Computed values

compound & symmetry & case & method & V/N [Å^3/atom] & observed \\
\hline
InGaAlP$_{3}$ & Imm2 & under biaxial strain of -1% in the (001) plane & GFN1-xTB (tight binding) & 23 & - \\
V$_{2}$Ni$_{3}$P$_{2}$O$_{14}$ & P-1 & - & PBE+U & 12 & - \\
KYSn2O6 & I-42m & - & MACE-MPA-0 (machine-learned potential) & 13 & - \\
ordered Zr$_{0.25}$Ti$_{0.75}$O$_{2}$ & P2 & at 15 gigapascals & AM05 & 9 & - \\
gallium phosphide & R-3m & under biaxial strain of +1% in the (11-20) plane & DFT (PBE) & 21 & unstrained GaP (F-43m): volume 20.24 Å³/atom (diffraction) \\
In$_{2}$AlB$_{3}$P$_{6}$ & P-6 & - & rev-vdW-DF2 & 21 & - \\
MnCoGa$_{2}$ & I4/mmm & ε_[001] = -1.5%, uniaxial & DFT (PBEsol) & 12 & unstrained MnCoGa2 (Fm-3m): volume 12.47 Å³/atom (diffraction) \\
SnPb$_{3}$Se$_{4}$ & Cmmm & under biaxial strain of -0.75% in the (001) plane & CHGNet 0.3.0 (machine-learned potential) & 29 & - \\
LaCrGe3 & P63/mmc & -2% biaxial strain in the (0001) plane & CHGNet 0.3.0 (machine-learned potential) & 19 & unstrained LaCrGe3 (P63/mmc): volume 19.20 Å³/atom (295 K, diffraction) \\
BaHfZn$_{2}$ & P4/mmm & ε_[110] = -2%, uniaxial & DFT (PBEsol) & 22 & - \\
B4 magnesium sulfide & - & under biaxial strain of -0.8% in the (0001) plane & DFT (PBE) & 23 & unstrained MgS (Fm-3m): volume 17.61 Å³/atom (diffraction) \\
8H-silicon carbide & P6$_{3}$mc & under biaxial strain of +1% in the (0001) plane & GFN1-xTB (tight binding) & 11 & unstrained SiC (8-layer polytype, P63mc): volume 10.34 Å³/atom (diffraction) \\
ordered Ga$_{0.25}$In$_{0.75}$N & P3m1 & - & PBE+SOC & 15 & - \\
GaAlNAs & Pmm2 & - & DFT (PBE) & 17 & - \\
platinum disulfide & P-3m1 & - & DFT-LDA & 16 & volume 18.26 Å³/atom (diffraction) \\
CdCuO$_{2}$ & R3m & - & DFT (PBE) & 14 & - \\
In$_{2}$GaAlS$_{6}$ & P-6m2 & at 3 gigapascals & DFT (PBE) & 21 & - \\
copper magnesium tin selenide & I-42m & - & DFT (PBEsol) & 24 & - \\
Zr$_{3}$GeO$_{8}$ & I-42m & under biaxial strain of -1.6% in the (001) plane & DFT-LDA & 10 & unstrained Zr3GeO8 (I-42m): volume 10.91 Å³/atom (diffraction) \\
CsLi$_{2}$FeO$_{3}$ & Pmmn & - & PBE+U & 19 & - \\
In$_{2}$Ga$_{2}$P$_{3}$As & R3m & ε_[0001] = -1.5%, uniaxial & GFN1-xTB (tight binding) & 24 & - \\
MgCdSnGeO6 & R3 & +2% uniaxial strain along [1-100] & DFT (PBEsol) & 11 & - \\
Cs2PdC2 & P-3m1 & - & MACE-MPA-0 (machine-learned potential) & 30 & volume 29.02 Å³/atom (diffraction) \\
WC-type niobium nitride & - & - & DFT (PBE) & 11 & volume 10.44 Å³/atom (diffraction) \\